Computed values

Crystal & Space group & System & experiment & Functional & Result \\
\hline
Li2Pd3B & P4332 & - & volume = 12.83 Å³/atom (diffraction) & r2SCAN & atomic volume 12.9 A^3/atom \\
Ba$_{24}$BeHf$_5$O$_{36}$ & P$\bar{1}$ & (2$\bar{1}$0) surface plane & - & r2SCAN & E$_{vac}$ − E$_{VBM}$ 3.36 eV \\
Mg$_3$HgB$_6$O$_{13}$ & R3m & - & - & HSE06 & computed direct band gap 4.83 eV \\
YCd16Zn15NTe31 & Cm & - & - & a learned potential, on a structure that the potential relaxed and DFT didn't & equilibrium volume V$_0$ from ML force field relaxation only (no DFT relaxation) 30.51 A^3/atom; ΔE$_f$ with both energy and relaxation from an ML potential instead of DFT -0.551 eV atom⁻¹; ΔE$_{MLIP}$ vs. competing phases (MLIP-relaxed, not DFT-relaxed) 48 meV/atom \\
NaBa2Sr2SiS4 & I-4 & neutral S vacancy, S-rich & - & r2SCAN & E$_f$ 5.05 eV \\
AcInN$_2$ & Pnma & - & - & HSE06 & net magnetization 0.00 μB/atom \\
VSbO$_5$ & Pnma & - & - & r2SCAN+U+rVV10 & computed direct band gap 2.58 eV \\
Ta$_6$Au$_7$C$_4$ & R$\bar{3}$m & - & - & r2SCAN & bulk modulus K 203 GPa \\
TiMo$_2$In$_2$C$_2$ & P6$_3$/mmc & - & - & PBEsol & atomic volume 14.2 A^3/atom \\
Ac$_2$Te$_2$O$_7$ & Fd$\bar{3}$m & - & - & r2SCAN & net magnetization 0.00 μB/atom \\
HfNi$_{10}$ZnGa$_8$ & I4/m & - & - & r2SCAN & atomic volume 12.3 A^3/atom \\
PbPa2O6 & P-31m & (0001) surface & - & r2SCAN & specific surface energy 0.23 J m-2 \\